Computed values

* AsCa₄ClSSe (No. 119), -0.5% axial strain in the [100] direction: DFT (PBEsol) (remark: without LO-TO splitting) highest phonon wavenumber at q = 0 (without LO–TO splitting) 226 1/cm
* CoIrW₂ (No. 123): HSEsol (remark: without LO-TO splitting) highest phonon wavenumber at q = 0 (without LO–TO splitting) 272 1/cm
* Ag₂GeSc (No. 123): hybrid DFT (HSE06) (remark: without LO-TO splitting) highest phonon wavenumber at q = 0 (without LO–TO splitting) 237 1/cm
* In4AlSb5 (I-4m2): DFT (LDA) (remark: without LO-TO splitting) highest phonon wavenumber at q = 0 (without LO–TO splitting) 310 1/cm
* In₃Pd₂ (No. 164), -2.4% biaxial strain parallel to (0001): DFT (r2SCAN) (remark: doubtful: the k-mesh, or the interpolation on it, may be too coarse; without LO-TO splitting) highest phonon wavenumber at q = 0 (without LO–TO splitting) 190 1/cm
* O1-NiO2 (P-3m1), +3.6% shear strain between [1-100] and [0001]: rVV10 (remark: doubtful: it relaxed to a cell whose proportions differ from the given one's by over 8%; without LO-TO splitting) highest phonon wavenumber at q = 0 (without LO–TO splitting) 617 1/cm
* LiCuInAlTe4 (I-4), +3% uniaxial strain along [110], other dimensions held: DFT (PBEsol) (remark: without LO-TO splitting) highest phonon wavenumber at q = 0 (without LO–TO splitting) 341 1/cm
* Bi₂EuMn₂ (No. 164): DFT (PBEsol) (remark: not the ground state; without LO-TO splitting) highest phonon wavenumber at q = 0 (without LO–TO splitting) 175 1/cm
* Al₅As₆In (No. 162), uniaxial [11̄00] strain of -3%, laterally clamped: DFT (r2SCAN) (remark: without LO-TO splitting) highest phonon wavenumber at q = 0 (without LO–TO splitting) 354 1/cm
* PbSi5C4Ge2 (P3m1): SevenNet-0 (machine-learned potential) (remark: doubtful: it relaxed to a cell whose proportions differ from the given one's by over 8%; without LO-TO splitting) highest phonon wavenumber at q = 0 (without LO–TO splitting) 778 1/cm
* HLaS₂ (No. 11): PBEsol+D3 (remark: without LO-TO splitting) highest phonon wavenumber at q = 0 (without LO–TO splitting) 2525 1/cm
* Ga₅InP₅Sb (No. 156): GFN1-xTB (tight binding) (remark: without LO-TO splitting) highest phonon wavenumber at q = 0 (without LO–TO splitting) 365 1/cm
* CuO₃Si (No. 51), -3% axial strain in the [010] direction: HSE06+D3(BJ) (remark: not the ground state; without LO-TO splitting) highest phonon wavenumber at q = 0 (without LO–TO splitting) 1123 1/cm
* LuTaN2O (Ima2), on the lattice of LaTaN2O: DFT (PBEsol) (remark: without LO-TO splitting) highest phonon wavenumber at q = 0 (without LO–TO splitting) 822 1/cm
* Ba2OTe (P4/nmm): DFT (r2SCAN) (remark: without LO-TO splitting) highest phonon wavenumber at q = 0 (without LO–TO splitting) 372 1/cm
* AuBa₂CoN (No. 123), at a pressure of 1.5 GPa: DFT (r2SCAN) (remark: without LO-TO splitting) highest phonon wavenumber at q = 0 (without LO–TO splitting) 789 1/cm
* Ba₂CdO₆W (No. 87), at a pressure of 6 GPa: DFT (PBEsol) (remark: without LO-TO splitting) highest phonon wavenumber at q = 0 (without LO–TO splitting) 848 1/cm; vs measured: Ba2CdO6W (Fm-3m) at ambient pressure: highest zone-centre phonon = 845 cm⁻¹ (powder, Raman)
* PdIn2 (I4/mcm): DFT (r2SCAN) (remark: without LO-TO splitting) highest phonon wavenumber at q = 0 (without LO–TO splitting) 197 1/cm
* AgAuTeY₂ (No. 187): MACE-MPA-0 (machine-learned potential) (remark: without LO-TO splitting) highest phonon wavenumber at q = 0 (without LO–TO splitting) 182 1/cm
* ordered Rb₀.₅Na₀.₅CdP (No. 99): DFT (PBEsol) (remark: without LO-TO splitting) highest phonon wavenumber at q = 0 (without LO–TO splitting) 257 1/cm
* Cu₂S₂Se₂SiZn (No. 42): MACE-MPA-0 (machine-learned potential) (remark: without LO-TO splitting) highest phonon wavenumber at q = 0 (without LO–TO splitting) 421 1/cm
* GaB2As2Sb (Imm2): PET-OMAD-S (machine-learned potential) (remark: without LO-TO splitting) highest phonon wavenumber at q = 0 (without LO–TO splitting) 637 1/cm
* ordered Cs₁.₅Rb₀.₅AuP (No. 6), -1.5% biaxial strain parallel to (001): DFT (PBEsol) (remark: without LO-TO splitting) highest phonon wavenumber at q = 0 (without LO–TO splitting) 307 1/cm
* Br₆CaInMgNa (No. 146): DFT (PBEsol) (remark: without LO-TO splitting) highest phonon wavenumber at q = 0 (without LO–TO splitting) 223 1/cm